We ran PET-OMat-S (machine-learned potential) on rock salt chromium nitride (remark: not the ground state) and found that its Hill shear modulus is 136.0 GPa, its Young's modulus (Voigt–Reuss–Hill average) is 332.8 GPa, its single-crystal elastic constant C11 is 452.8 GPa, its single-crystal elastic constant C12 is 74.24 GPa, its single-crystal elastic constant C44 is 108.8 GPa and its ν_H is 0.223. Experimentally, CrN (Fm-3m) has a Young's modulus of 400 GPa (B1-NaCl). Experimentally, CrN (Fm-3m) has a C11 of 540 GPa (film, X-ray diffraction strain analysis of a polycrystalline coating) and a Poisson's ratio of 0.22 (film).
When CoB in Pnma (at 20 GPa) is calculated with r²SCAN, the cell length a is 5.002 Å, the b is 2.994 Å, the cell length c is 3.828 Å, the ρ is 8.080 g/cm³, the mean nearest-neighbour distance is 1.924 Å and the shortest bond length from B to its first coordination sphere is 1.814 Å. Experimentally, CoB (Pnma) has a = 5.25, b = 3.042, c = 3.956 Å (powder X-ray diffraction, on the paper's own axes). Experimentally, CoB (Pnma) at ambient pressure has a density of 7.25 g/cm³ (single crystal, 291 K, specific gravity).
We ran RPBE on Co3Ge2SiTa3 in P-6, hexagonal and found that its E_f is -0.39 eV/atom.
When AsGa3PSb in P3m1, trigonal is calculated with PBEsol (remark: doubtful), the single-crystal elastic constant C13 is 32.68 GPa, the single-crystal elastic constant C33 is 135.5 GPa and the single-crystal elastic constant C44 is 34.11 GPa.
We ran PBEsol on Ta3Ti2C5 in C2/m (-1.5% uniaxial strain along [010]) and found that its computed band gap is 0.00 eV.
When C5MoNb2Zr2 in R-3m, rhombohedral ((11-20) plane strained biaxially by +1.5%) is calculated with PBE, the computed band gap is 0.00 eV.
When ordered Si0.5Ge0.5 in P-3m1, trigonal (-4.5% [0001] uniaxial strain, lateral dimensions fixed) is calculated with PET-OMat-S (machine-learned potential), the lowest optical-branch frequency at the BZ center (negative for an imaginary mode) is 61.14 cm^-1.
We ran PBEsol on Ge2Sb2SeSTe3 in Cm (at 4 GPa) and found that its volume is 25.5 A^3/atom.